Q: What does MACE-MPA-0 (machine-learned potential) give for VMoN2 (space group P-6m2) (+1% biaxial strain in the (0001) plane)?
A: The frequency of the lowest Γ-point optical mode (negative values denote imaginary frequencies) is 93.75 cm^-1.

Q: What does MEAM (force field) give for MnFe2Ni5 (space group C222) (+3% biaxial strain in the (001) plane)?
A: The energy difference ΔE with respect to the unstrained lattice is 19.23 meV/atom and the half-trace of the in-plane stress tensor (compression negative) is 8.666 GPa.

Task: estimate the SCAN result for a sheet of Hf2TiS3Se3 (+2% in-plane biaxial strain) (remark: doubtful).
Answer: electron affinity χ 5.4 eV

Task: estimate the GGA-PBE result for a sheet of WPt2Se6 (in the WPt2S6 lattice).
Answer: work function Φ 4.4 eV

Task: estimate the HSE06@PBE result for Hf4S7Se (space group P3m1) (-2.25% biaxial strain parallel to (0001)).
Answer: calculated bandgap 1.3 eV

Q: What does GGA-PBEsol give for ThZn4C4 (space group I4/m)?
A: The heat of formation is 0.7 eV/atom.

Task: estimate the SevenNet-l3i5+D3(BJ) (machine-learned potential) result for Cu2InGaO4 (space group P-6m2) (uniaxial [0001] strain of +0.75%).
Answer: energy difference ΔE with respect to the unstrained lattice 0.707 meV/atom and uniaxial stress σ (positive in tension) 2.435 GPa

Task: estimate the CHGNet 0.3.0 (machine-learned potential) result for W2NbCrN4 (space group P3m1) (+2% biaxial strain parallel to (0001)).
Answer: energy difference ΔE with respect to the unstrained lattice 9.484 meV/atom and half-trace of the in-plane stress tensor (compression negative) 6.788 GPa

Q: What does GGA-PBEsol give for Ga2AlAs3 (space group P3m1) (P3m1 configuration, 17% heteroatomic pairs) (remark: doubtful: it includes the strain energy of another functional's geometry)?
A: The heat of formation is -0.3 eV/atom.

Task: estimate the GGA-PBEsol result for a sheet of molybdenum diselenide (MoSe2) (+3% in-plane biaxial strain).
Answer: mean nearest-neighbor separation 2.536 Å, thickness d from the bottommost to the topmost atom 3.261 Å, min. Se–1NN distance 2.536 Å and longest Se–X distance (X = first-shell neighbor) 2.536 Å

Q: What does r²SCAN+rVV10 give for Sn2Ge2SSe3 (space group Pm) (-1.5% biaxial strain in the (001) plane)?
A: The hole conductivity effective mass (directional harmonic mean) is 0.381 m0, the energy difference ΔE with respect to the unstrained lattice is 3.112 meV/atom and the half-trace of the in-plane stress tensor (compression negative) is -1.386 GPa.

Q: What does HSEsol give for InGaAlAs3 (space group P3m1)?
A: The calculated minimum direct band gap is 0.951 eV.

Q: What does GGA-PBE give for Zr3Si3N8 (space group P-6) (remark: doubtful)?
A: The hole conductivity effective mass (directional harmonic mean) is 3.225 m0.

Q: What does GFN1-xTB (tight binding) give for fluorite-type CoSi2 (space group Fm-3m) (-3% biaxial strain in the (001) plane, other dimensions held)?
A: The frequency of the lowest Γ-point optical mode (negative values denote imaginary frequencies) is 345.3 cm^-1.

Task: estimate the GFN1-xTB (tight binding) result for Si3Ge2Sn (space group Imm2) (uniaxial [100] strain of -2.4%).
Answer: average volume per atom 24 Å³/atom

Task: estimate the DFT-LDA result for L10 iron platinum (+0.5% biaxial strain parallel to (001)).
Answer: mean carrier speed at the Fermi energy 4.380 10⁵ m/s, DOS spin polarization near EF -15.29 %, largest atomic spin magnetic moment 2.676 μB, energy difference ΔE with respect to the unstrained lattice 0.720 meV/atom and half-trace of the in-plane stress tensor (compression negative) 1.878 GPa
Experiment gives FePt (P4/mmm) an ordered moment of 2.8 μB (for Fe, by neutron diffraction, on a bulk sample).

Q: What does GGA-PBE give for Zr4HfO10 (space group R-3m)?
A: The electron effective mass m* is 0.86 m0.

Task: estimate the GGA-PBEsol result for MgCo6Si4Ge2 (space group P3m1) (+1% biaxial strain in the (0001) plane).
Answer: average volume per atom 12 Å³/atom

Task: estimate the PBE0@PBE result for GeTeO4 (space group Cmmm).
Answer: calculated bandgap 2.0 eV

Q: What does revPBE+D3(BJ) give for barium hexaboride (BaB6) (space group Pm-3m) (+1.5% biaxial strain parallel to (111))?
A: The average volume per atom is 11 Å³/atom.
As measured, unstrained BaB6 (Pm-3m) has a volume of 11.11 Å³/atom (diffraction).

Task: estimate the GGA-PBE result for SnPbGeSi3N8 (space group Pm) (-1% biaxial strain parallel to (001)).
Answer: electron effective mass m* 0.36 m0

Task: estimate the RPBE result for Sc2ZnGeO6 (space group P-6m2).
Answer: calculated minimum direct band gap 0.369 eV

Task: estimate the DFT-LDA result for Sn6O (space group P-31c).
Answer: calculated bandgap 0.0 eV

Q: What does GGA-PBE give for Hf2Ti2CrC5 (space group R-3m)?
A: The calculated bandgap is 0.0 eV.

Q: What does GGA-PBE give for D023 titanium trialuminide (space group I4/mmm)?
A: The density of states within about 0.2 eV of the Fermi energy is 0.345 states/eV per atom.

Task: estimate the PBE+D3(BJ) result for Ga4TeSeS2 (space group P3m1) ((0001) plane strained biaxially by -3.6%, remaining dimensions unchanged) (remark: doubtful).
Answer: energy difference ΔE with respect to the unstrained lattice 26.45 meV/atom

Task: estimate the GGA-PBEsol result for ScBi2FeO6 (space group C2/m).
Answer: average distance from the Sc site to its 6 nearest neighbors 2.034 Å

Task: estimate the GGA-PBEsol result for Sn2Si3GeN8 (space group Pm).
Answer: heat of formation -0.4 eV/atom

Q: What does GGA-PBEsol give for Ta5AlSiC3 (space group R3m)?
A: The ρ_calc is 12.49 g cm⁻³, the mean nearest-neighbor separation is 2.293 Å, the a-axis length is 3.101 Å, the c lattice constant is 47.67 Å and the Ta-site bond distance averaged over the first neighbor shell is 2.189 Å.

Task: estimate the r²SCAN+rVV10 result for PbSi3C2Ge2 (space group P3m1) (remark: doubtful: it includes the strain energy of another functional's geometry).
Answer: heat of formation 0.2 eV/atom

Q: What does PET-OMat-S (machine-learned potential) give for KSbV2O8 (space group R-3)?
A: The average volume per atom is 17 Å³/atom.

Q: What does PET-OMat-S (machine-learned potential) give for Ag6ZnSi (space group Pmm2) (+0.75% biaxial strain in the (001) plane)?
A: The energy difference ΔE with respect to the unstrained lattice is 0.612 meV/atom and the half-trace of the in-plane stress tensor (compression negative) is 0.735 GPa.